Computed values

InScAl2O6 (P21/c, no. 14) by PBEsol0 -> calculated Eg (direct) 4.121 eV
ZrPdS4 (P2/m, no. 10) by r2SCAN+rVV10 -> calculated Eg (direct) 0.705 eV
BaSrTi2O6 (Pm, no. 6), under uniaxial strain of +1.5% in the [010] direction by MS2 (remark: doubtful: the cells may differ in a second way, such as a distortion that only some of them made, so their differences needn't come from the stated change) -> calculated Eg (direct) 2.510 eV; vs lab value: BaSrTi2O6 (alloy, Pm-3m): smallest direct gap = 3.96 eV (film, optical transmittance)
wurtzite CdS (P63mc) by B3LYP -> calculated Eg (direct) 2.398 eV; vs lab value: band gap = 2.4 eV (bulk)
InBN2 (Cm, no. 8) by MS2 -> calculated Eg (direct) 0.898 eV
ScInAlN3 (P3m1, no. 156), (0001)-plane biaxial strain: -1% by GW (G0W0 from PBE) -> calculated Eg (direct) 3.388 eV
ordered MoSe0.5Te1.5, sheet, +1% in-plane uniaxial strain perpendicular to the shortest lattice vector, other dimensions fixed by GGA-PBEsol -> calculated Eg (direct) 1.207 eV
InS (C2/m, no. 12) by DFT-LDA -> calculated Eg (direct) 1.325 eV; vs lab value: InS (orthorhombic, Pnnm): smallest direct gap = 2.58 eV (single crystal, 10 K, optical absorption)
Ga4Br7 (R-3m) by HSE06@PBE -> calculated Eg (direct) 2.911 eV
Sr2OsH6 (Fm-3m, no. 225) by HSE06@PBE -> calculated Eg (direct) 3.764 eV
ordered Sn0.5Si0.5O2 (F-43m, no. 216) by GGA-PBE (remark: doubtful) -> calculated Eg (direct) 2.772 eV
Sr3GaNbO7 (I4mm, no. 107) by GGA-PBE -> calculated Eg (direct) 1.012 eV
ZrSn2PtSe8 (C2/m, no. 12), +1.5% shear deformation between [001] and [010] by revTPSS -> calculated Eg (direct) 0.303 eV
Cd2Zn2STe3 (Pm, no. 6), keeping the Hg2Zn2STe3 lattice by GGA-PBE -> calculated Eg (direct) 0.228 eV
ScInGa2O6 (R3, no. 146), at 3 GPa by GGA-PBE -> calculated Eg (direct) 3.130 eV
WMo3S3Te5 (Pm, no. 6), (001)-plane biaxial strain: +0.8% by HSE06@PBE -> calculated Eg (direct) 1.387 eV